| Compound | Space group | System | expt. | Functional | Remark | Result |
|---|---|---|---|---|---|---|
| trigonal TaHfVC3 | P3m1, trigonal | - | - | PBEsol | - | theoretical bandgap 0.00 eV |
| monoclinic Mo2NbSi6 | C2/m, monoclinic | - | - | PET-MAD-S 1.6 (machine-learned potential) | - | atomic volume 13.7 Å³/atom |
| orthorhombic V4HfN5 | Immm, orthorhombic | - | - | MACE-MPA-0 (machine-learned potential) | - | lowest ω_opt(Γ) (< 0 if imaginary) -98.23 cm^-1 |
| tetragonal SnK2Cl6 | P4/mnc, tetragonal | using the K2SnBr6 cell parameters | - | revPBE | - | theoretical bandgap 2.77 eV |
| EuCoZn4 | Pmma | - | - | PBE+U | - | heat of formation -0.13 eV atom⁻¹ |
| Pb3GeSSe2Te | - | isolated sheet | - | HSEsol | doubtful | CBM depth below vacuum 3.47 eV |
| trigonal ordered Hg0.25Cd0.75S0.75Se0.25 | P3m1, trigonal | - | - | Stillinger-Weber (force field) | - | G_VRH 34.10 GPa; VRH-averaged elastic modulus E 86.19 GPa; elastic constant C11 108.6 GPa; elastic constant C12 38.81 GPa; elastic constant C13 34.82 GPa; elastic constant C33 113.2 GPa |
| cubic SrHfO3 | Pm-3m | at 6 GPa | - | PBE | - | average electron effective mass 0.47 mₑ |
| Pt2Si | P-62m | +3.6% uniaxial strain along [0001] | - | PBE | - | density of states within about 0.2 eV of the Fermi energy 0.221 states/eV per atom; strain energy Es 5.898 meV per atom; axial stress under uniaxial loading (tensile positive) 3.718 GPa |
| InAlO3 | R32 | +2.25% uniaxial strain along [1-100] | - | LDA | - | atomic volume 10.5 Å³/atom |
| orthorhombic Sn2SiGe3 | Imm2, orthorhombic | - | - | PBEsol | - | atomic volume 26.0 Å³/atom |
| HfMoCN | R3m | - | - | PBEsol | - | density of states within about 0.2 eV of the Fermi energy 0.389 states/eV per atom; average Fermi velocity 5.212 10⁵ m/s |
| La2CdGe | Amm2 | - | - | PBE | - | atomic volume 29.6 Å³/atom |
| tetragonal Ga3FeY | P4/mmm, tetragonal | - | - | PBE | - | magnetic moment per atom 0.07 μB per atom |
| tetragonal TiHf5N6 | P4/mmm, tetragonal | - | - | PBEsol | - | a 3.147 Å; cell parameter along the c axis 13.39 Å; crystal density 12.83 g cm⁻³; nearest-neighbor distance averaged over all atoms 2.194 Å; smallest first-neighbour distance of hafnium 2.139 Å; longest center-to-vertex distance in the Hf coordination polyhedron 2.290 Å |
| trigonal Sn2CuCoNb2 | P3m1, trigonal | - | - | PBE | - | atomic volume 17.5 Å³/atom |
| monoclinic Ti3SiSe8 | C2/m, monoclinic | -1.6% equibiaxial strain in (100) | - | PBEsol | - | density of states within about 0.4 eV of the Fermi energy 0.348 states/eV per atom; strain energy Es 4.232 meV per atom; average in-plane stress (tensile positive) -2.065 GPa |
| Si3CO8 | C2 | - | - | MACE-MPA-0 (machine-learned potential) | - | heat of formation -2.43 eV atom⁻¹ |
| hexagonal Co6ZnP4 | P-6m2, hexagonal | - | - | PET-OMat-S (machine-learned potential) | - | atomic volume 11.3 Å³/atom |
| rhombohedral Fe17Th2 | R-3m, rhombohedral | - | saturation moment per atom 1.57 μB (Th2Zn17 type, 0 K) | r2SCAN | - | magnetic moment per atom 2.12 μB per atom |
| monoclinic Ga3P2As | Cm, monoclinic | Cm ordered phase | - | PET-OMat-S (machine-learned potential) | - | heat of formation -0.38 eV atom⁻¹ |
| Sc2SeTe2 | - | isolated sheet | - | r2SCAN | - | theoretical bandgap 1.04 eV |
| zinc-blende ZnTe | - | under biaxial strain of +2.4% in the (001) plane, other dimensions fixed | unstrained ZnTe (F-43m): highest zone-centre phonon 176.8 cm⁻¹ (inelastic neutron scattering at room temperature) | bond-order (force field) | without LO-TO splitting | ω_max(Γ) 229 cm^-1 |
| trigonal ordered In0.5Ga0.5Sb | P3m1, trigonal | under 3 GPa | - | PBEsol | - | volume strain εV -5.548 % |
| triclinic H2ZnSO5 | P-1, triclinic | -2.4% equibiaxial strain in (100) | unstrained H2ZnSO5 (C2/c): density 3.28 g/cm³ (288 K) | r2SCAN | - | a 5.190 Å; lattice parameter b 5.009 Å; cell parameter along the c axis 7.308 Å; crystal density 3.506 g cm⁻³; nearest-neighbor distance averaged over all atoms 1.373 Å; smallest first-neighbour distance of zinc 2.022 Å |
| hexagonal Zn3LuPAs2 | P-6m2, hexagonal | +0.5% uniaxial deformation along [0001] | - | LDA | - | theoretical direct band gap 0.709 eV |
| rhombohedral V4MoP5 | R-3m, rhombohedral | under 8 GPa | - | LDA | - | atomic volume 13.0 Å³/atom |
| monoclinic GeSi2O6 | C2, monoclinic | +0.5% equibiaxial strain in (001) | - | PBEsol | - | strain energy Es -0.001 meV per atom; average in-plane stress (tensile positive) 0.372 GPa |
| high quartz (SiO2) | - | +3% equibiaxial strain in (0001) | unstrained SiO2 (P42/mnm): optical gap 8.75 eV (single crystal, 290 K, optical absorption threshold) | HSE06@PBE | - | theoretical direct band gap 7.585 eV |
| monoclinic Cs2Se | P21/c, monoclinic | - | - | PBE | - | atomic volume 46.5 Å³/atom |
| monoclinic InAl2Sc3N6 | C2/m, monoclinic | - | - | PBE | - | hole effective mass (harmonic mean over directions) 0.301 mₑ |
| 2H-SiC | P63mc | +2% biaxial strain in the (0001) plane | unstrained SiC (P63mc): volume 10.34 Å³/atom (diffraction) | r2SCAN | - | atomic volume 10.8 Å³/atom |